Calculated properties

| Crystal | Space group | Case | Method | Remark | Result | experiment |
|---|---|---|---|---|---|---|
| ordered In0.25Ga0.25Al0.5Sb0.75As0.25 | Cm, #8 | - | mBEEF | - | formation energy -0.30 eV/atom | - |
| Hf2ZrTaTi8 | C2/m, #12 | - | HSE06 | - | formation energy 0.04 eV/atom | - |
| ZrNiCuSi2 | I-4m2, #119 | - | HISS | - | single-crystal elastic constant C33 299.6 GPa; single-crystal elastic constant C44 122.1 GPa; ν (Hill average) 0.259; polycrystalline longitudinal sound velocity 6.944 km s⁻¹; speed of sound (shear waves, polycrystal) 3.961 km s⁻¹; θD from elastic constants 547.5 K | - |
| ordered In0.5Ga0.5Sb0.5As0.5 | Cc, #9 | - | BEEF-vdW | - | calculated electronic band gap 0.00 eV | - |
| WP2 | Cmc21 | -2% biaxial strain in the (100) plane | mTASK | - | electronic DOS in a window of about ±0.2 eV centered on the Fermi energy 0.164 states/eV per atom | - |
| Cd3Sn | Pm-3m, #221 | - | MS-B86bl | - | mean atomic volume 23.4 Å^3/atom | - |
| SnSe (tin monoselenide) | Cmc21, #36 | - | r2SCAN+rVV10 | - | calculated electronic band gap 0.72 eV | SnSe (orthorhombic GeS type, Pnma): band gap = 0.9 eV |
| Ti3Ag5 | Amm2, #38 | - | HSE06 | - | magnetic moment per atom 0.52 μB/atom | - |
| Cd2OS | P3m1, #156 | P = 0.5 GPa | r2SCAN | - | ΔV/V -0.642 % | - |
| Hf2V3Pt | R-3m, #166 | - | OFR2 | - | formation energy -0.47 eV/atom | - |
| RbO2F2 | C2/m, #12 | - | HSE06 | - | lowest zone-center optical phonon frequency (negative if imaginary) -72.37 cm^-1 | - |
| HfAu3S4 | P-43m | - | mBEEF | - | mean atomic volume 26.1 Å^3/atom | - |
| La3ZnAl3Si2 | P-62m | - | PBEsol | - | single-crystal elastic constant C33 130.1 GPa; single-crystal elastic constant C44 69.98 GPa; ν (Hill average) 0.281; polycrystalline longitudinal sound velocity 4.927 km s⁻¹; speed of sound (shear waves, polycrystal) 2.718 km s⁻¹; θD from elastic constants 323.2 K | - |
| SrCu2Ge | R-3m, #166 | - | HSE06 | doubtful: it includes the strain energy of another functional's geometry | formation energy -0.30 eV/atom | - |
| CaNiAg | Imma, #74 | - | r2SCAN+rVV10 | - | mean atomic volume 18.0 Å^3/atom | - |
| SrZrF6 (strontium hexafluorozirconate) | P312, #149 | - | PBEsol | - | single-crystal elastic constant C33 47.02 GPa; single-crystal elastic constant C44 31.28 GPa; ν (Hill average) 0.233; polycrystalline longitudinal sound velocity 3.272 km s⁻¹; speed of sound (shear waves, polycrystal) 1.930 km s⁻¹; θD from elastic constants 240.9 K | - |
| BaCaCu | P4/nmm | on the lattice of BaCaZn | HSEsol+SOC | - | calculated electronic band gap 0.00 eV | - |
| Fe3Ge | Fm-3m | - | HSE06 | - | mean atomic volume 12.7 Å^3/atom | Fe3Ge (P63/mmc): volume = 12.21 Å³/atom (diffraction) |
| PdNiSn4 | P4/mmm, #123 | P = 6 GPa | LDA (VWN) | - | electronic DOS in a window of about ±0.2 eV centered on the Fermi energy 0.419 states/eV per atom | - |
| CaSnSeO6 | P312, #149 | - | r2SCAN+rVV10 | - | average electron effective mass 0.47 mₑ | - |
| double perovskite tricalcium tungstate | - | +2.25% shear, axes [100] and [010] | r2SCAN | - | static εr 24.7 | unstrained Ca3WO6 (P21/c): static permittivity = 15.3 (polycrystal, microwave dielectric measurement) |
| Y2S2Se | Immm | +4.5% shear strain between [010] and [100] | GW (G₀W₀@PBEsol) | - | calculated electronic band gap 2.87 eV | - |
| Nb5MoSn2 | P-4m2, #115 | - | LDA | doubtful: it includes the strain energy of another functional's geometry | formation energy -0.20 eV/atom | - |
| In2GaAl2N5 | R3m | -1% uniaxial strain along [1-100] | DD-r2SCANH | - | calculated electronic band gap 2.32 eV | - |